First-principles data

Within HSE06 hybrid DFT, Cu2CdGeSe3Te [Cm] (remark: doubtful) is found to have a computed largest gap near EF of 0.762 eV.

Within r2SCAN+D3(BJ), Cl substituting for Se in chalcopyrite CuInSe2 [I-42d] (1 in 16) (remark: doubtful: it includes the strain energy of another functional's geometry) is found to have an energy of substitution of 0.75 eV.

an As2 Ir2 Sr1(100) slab [I4/mmm] (6.1 Å thick) was studied in PET-OMat-S (machine-learned potential), where its surface energy γ equals 0.92 J/m².

Within r2SCAN+D3(BJ), Au4 La1 Mg2 Zn1 [R-3m] is found to have an electronic DOS in a window of about ±0.2 eV centered on the Fermi energy of 0.453 states/eV per atom.

Within r2SCAN+SOC, Sr5Ga2 [C2/c] is found to have an electronic DOS in a window of about ±0.4 eV centered on the Fermi energy of 0.955 states/eV per atom.

A (100) film of Zr4N5 (about 11 Å thick, with O for the outermost N) was studied in SOGGA, where its computed VBM–CBM gap equals 0.00 eV.

A neutral He interstitial in BaCoS2O8 [C2/m] (36-atom cell) was studied in r2SCAN+rVV10, where its net magnetic moment of the simulation cell (spin only) equals 9 μB and its largest on-site spin moment equals 2.666 μB.

Al2 Ir2 Ni1 Zn1 Zr3 [Amm2] was studied in DFT (PBEsol), where its electronic DOS in a window of about ±0.2 eV centered on the Fermi energy equals 0.599 states/eV per atom, its Hill-averaged shear modulus GH equals 65.35 GPa, its VRH Young's modulus equals 173.3 GPa, its VRH Poisson's ratio equals 0.326, its vL (polycrystal) equals 5.185 km s⁻¹ and its speed of sound (shear waves, polycrystal) equals 2.633 km s⁻¹.

Within r2SCAN meta-GGA, Cl_C (site 3 of 3) in C5 Nb2 Ta4 [C2/m] (20% Cl-doped) is found to have a unit-cell edge length a of 5.617 angstrom, a b-axis length of 9.897 angstrom, a unit-cell edge length c of 5.568 angstrom, a mean dopant-site bond length (CN = 6) of 2.541 angstrom and a relative change in volume per atom of 9.274 %.

Within SevenNet-l3i5 (machine-learned potential), Cu2O3 [Fdd2] is found to have a bulk modulus B0 of 85 GPa.

Ni7 Zr2 [C2/m] was studied in r2SCAN meta-GGA, where its unit-cell edge length a equals 4.647 angstrom, its b-axis length equals 8.155 angstrom, its unit-cell edge length c equals 6.246 angstrom, its mass per unit volume equals 8.663 g/cm³, its avg. NN distance rNN equals 2.442 angstrom and its conventional-cell β equals 106.1 °. Experimentally, it has a = 4.698 Å (experimental cell quoted from ICSD 2778, on the paper's own axes).

Within rev-vdW-DF2, Al1 Ga1 Ge2 S6 [P312] is found to have a hole effective mass mh* harmonically averaged over directions of 0.972 mₑ, a 50th-percentile optical transition energy of 4.910 eV and an enthalpy of mixing ΔH_mix from the P-31m end members AlGeS3 and GaGeS3 of 0.709 meV per atom.

a Mg2 Nb1 Pd3(101) slab [P4/mmm] (8.5 Å thick) was studied in HSE06 hybrid DFT (remark: doubtful: it includes the strain energy of another functional's geometry), where its surface energy γ equals 1.65 J/m².

Cu_Cd in Cd1 Mg1 O4 Zn2 [I-4] (on 1 of 5 sublattice sites) was studied in r2SCAN+D3(BJ), where its energy of substitution equals 1.67 eV.

Within r2SCAN meta-GGA, Sc6ZrS8 [Fm-3m] is found to have an electronic DOS in a window of about ±0.4 eV centered on the Fermi energy of 0.523 states/eV per atom.

a C5 Ta2 W1 Zr2(100) slab [C2/m] (18.4 Å thick) was studied in HSE06 hybrid DFT (remark: doubtful: it includes the strain energy of another functional's geometry), where its surface energy γ equals 3.35 J/m².

Ba2Sr6Au [Fm-3m] was studied in r2SCAN meta-GGA, where its E_f equals -0.21 eV per atom.

a Fe1 La1 Si2(001) slab [Cmcm] (4.0 Å thick) was studied in r2SCAN meta-GGA, where its electronic DOS in a window of about ±0.2 eV centered on the Fermi energy equals 0.644 states/eV per atom, its near-EF spin polarization equals 2.15 % and its largest on-site spin moment equals 2.215 μB.

Within rVV10, a 2D slab of Hf1 Mo1 Se10 Sn3 [Cm] (2L) is found to have an electron work function of 5.63 eV.

Within HSE12s, Cd_Ge in Co7 Ge6 Hf4 [Im-3m] (16.7% Cd-doped) is found to have an electronic DOS in a window of about ±0.4 eV centered on the Fermi energy of 0.298 states/eV per atom.

Within evGW0@r2SCAN, wolframite-type ScNbO4 is found to have a computed largest gap near EF of 5.562 eV and a computed electronic gap between occupied and empty levels of 5.562 eV. In the lab, ScNbO4 (P2/c) shows a band gap of 4.8 eV (monoclinic wolframite-type, powder, UV-vis diffuse reflectance).

Within HISS, a Ca3 N6 Y1 Zr2(010) slab [C2/m] (5.0 Å thick) is found to have an electron work function of 4.14 eV.

A 2D slab of Se10 Sn3 V2 [C2/m] (2L) was studied in HSE06+D3(BJ), where its computed VBM–CBM gap equals 0.00 eV.

an Ag3 Au2 Pd2(110) slab [C2/m] (11.0 Å thick) was studied in DFT-LDA (remark: doubtful: it includes the strain energy of another functional's geometry), where its surface energy γ equals 1.72 J/m².